Computed values

We ran HSE06 on a neutral missing silicon atom in titanium niobium silicide Ti2NbSi2 (P4/mbm, no. 127) (30-atom cell) and found that its density of states within about 0.4 eV of the Fermi level is 0.448 states/eV per atom.
When Sr2CaPdAl3Ge2 (Amm2) is calculated with PBEsol, the density of states within about 0.4 eV of the Fermi level is 0.414 states/eV per atom, the shear modulus (Hill average) is 41.51 GPa, the Young's modulus (Hill average) is 102.0 GPa, the highest zone-centre vibration of the computed cell is 302.4 cm⁻¹, the energy of mixing from Ca3PdAl3Ge2 and Sr3PdAl3Ge2 in the P-62m structure is 3.914 meV/atom and the Poisson's ratio (Hill average) is 0.229.
When vanadium replacing tin in hafnium zirconium tin selenide HfZr2SnSe8 (P-3m1, no. 164) (1 in 4) is calculated with rVV10 (remark: doubtful: the moment doesn't fit the electron count, so bands are partly filled on this k-mesh), the net spin moment of the cell is 1.222 μB and the largest spin moment on one atom is 1.032 μB.
When a neutral missing oxygen atom (6-fold site) in barium strontium iron oxide Ba3SrFe2O9 (P-3m1, no. 164) (45-atom cell) is calculated with r2SCAN (remark: not the ground state), the mean outward shift of the defect site's first shell of neighbours is 0.087 Å and the largest shift of a host atom is 0.346 Å.
We ran HSE06 on silicon replacing germanium (site 2 of 2) in HfGe3O8 (P2/m, no. 10) (1 in 12) (remark: doubtful: two programs disagree under PBEsol) and found that its substitution energy is -2.67 eV.
We ran PBEsol+DMFT on a (100)-oriented slab of MnGe4Se5 (about 9 Å thick) and found that its largest lasting moment of a d shell in the paramagnet is 4.789 μB and its largest instantaneous moment of a d shell is 4.812 μB.
We ran HSE06 on Ba2SrLaRuZnO8 (Amm2) and found that its density is 6.416 g/cm³, its mean distance to the nearest neighbour is 2.137 Å, its lattice constant a is 5.636 Å, its lattice constant b is 5.613 Å, its lattice constant c is 13.02 Å and its mean distance from Sr to its nearest neighbour is 2.660 Å.
We ran r2SCAN on zinc replacing aluminum in WAl12 intermetallic (Im-3, no. 204) (1 in 24) and found that its substitution energy is 0.39 eV.
When a neutral missing nitrogen atom (site 4 of 7) in indium gallium aluminum nitride InGa2Al4N7 (R3m, no. 160) (42-atom cell, from the pure elements) is calculated with r2SCAN+D3(BJ)-ATM, the formation energy is 5.09 eV.
When Se substituting for Ni in Ni2GeO4 (Fd-3m) (1 in 8) is calculated with r2SCAN, the net spin moment of the cell is 14 μB and the largest spin moment on one atom is 1.688 μB.
When the (110) surface of Al4CO4 (Cmc21) (9.6 Å film) is calculated with r2SCAN, the mean distance to the nearest neighbour is 1.758 Å, the distance between the film's outermost nuclei is 8.189 Å and the shortest distance between two atoms is 1.692 Å.
We ran PBE0 on arsenic replacing selenium (site 2 of 2) in Se2S (P21, no. 4) (1 in 24) and found that its computed gap between filled and empty levels is 1.934 eV, its net spin moment of the cell is 1 μB and its largest spin moment on one atom is 0.355 μB.
We ran r2SCAN+SOC on the (110) surface of Zr8C3N2 (C2/m) (16.7 Å film) and found that its work function is 3.16 eV.
When a (100) film of CaMgPd (about 14 Å thick, with Cd for the outermost Mg) is calculated with HSE06, the computed band gap is 0.00 eV.
When MgCdHf2Pt3 intermetallic (Pm, no. 6) is calculated with r2SCAN+SOC (remark: doubtful: it includes the strain energy of another functional's geometry), the energy of mixing from Mg2Hf2Pt3 and Cd2Hf2Pt3 in the R3m structure is -2.534 meV/atom.
We ran r2SCAN+SOC on the (100) facet of Rh2ZnIn2 intermetallic (P4/mbm, no. 127) (9.8 Å film) (remark: doubtful: it includes the strain energy of another functional's geometry) and found that its surface energy is 1.76 J/m².
When the (110) facet of GdHg intermetallic (Pm-3m, no. 221) (10.4 Å film) is calculated with r2SCAN, the work function is 3.45 eV.
When the (100) facet of NpOSe (P4/nmm, no. 129) (9.5 Å film) is calculated with PBEsol (remark: doubtful), the work function is 4.56 eV.
We ran HSE12 on Pt2GeBi (Pbcm) and found that its computed band gap is 0.00 eV.
We ran BLYP on a (110)-oriented slab of VIrCuGa intermetallic (about 10 Å thick) and found that its work function is 4.19 eV.
When EuZnCuGa2 (I212121) is calculated with PET-OMat-S (machine-learned potential), the transverse speed of sound in a polycrystal is 1.961 km/s and the elastic Debye temperature is 243.8 K.
When rhodium replacing germanium in Ge2N2O (Cm, no. 8) (1 in 12) is calculated with LDA, the net spin moment of the cell is 1 μB and the largest spin moment on one atom is 0.516 μB.
When wolframite-type MgMoO4 (P2/c) is calculated with CHGNet 0.3.0 (machine-learned potential), the volume is 11.4 Å³ per atom. In the lab, MgMoO4 (C2/m) shows a volume of 13.23 Å³/atom (293 K, diffraction).
When the neutral molybdenum self-interstitial in molybdenum monoarsenide (MoAs) (P3m1, no. 156) (36-atom cell, As-rich) is calculated with PET-OMAD-S (machine-learned potential), the formation energy is 6.65 eV.
We ran r2SCAN on a neutral missing phosphorus atom in hexagonal sodium phosphide (24-atom cell) and found that its mean outward shift of the defect site's first shell of neighbours is 0.094 Å and its largest shift of a host atom is 0.358 Å.
When LuAu4 intermetallic (I4/m, no. 87) is calculated with r2SCAN, the formation energy is -0.62 eV per atom.
When a two-dimensional (2D) nanosheet of lead(II) oxide (PbO) (Pnma, no. 62) (2 layers) is calculated with HSE06, the computed smallest direct gap is 3.090 eV. Experiment gives bulk PbO (P4/nmm) a smallest direct gap of 2.84 eV (300 K, optical absorption).
We ran BEEF-vdW on a (100)-oriented slab of hafnium tantalum silicide HfTaSi (about 11 Å thick (on the ordered crystal's own axes), with Zr for the outermost Ta) and found that its computed band gap is 0.00 eV.
We ran PBEsol on TaNb5Mo6 (Immm) and found that its lowest optical phonon at the zone centre (negative if imaginary) is 128.4 cm⁻¹.
We ran BLYP on the (101) facet of VMo4GeSi2 (I4/mcm, no. 140) (8.6 Å film) (remark: doubtful: it includes the strain energy of another functional's geometry) and found that its surface energy is 1.42 J/m².
When the (001) surface of YIrO4 (P21/c) (3.6 Å film) is calculated with PBEsol, the ionization energy is 5.05 eV.
We ran r2SCAN on Sn2CdPb2SeTe4 (Amm2, no. 38) and found that its volume is 31.8 Å³ per atom.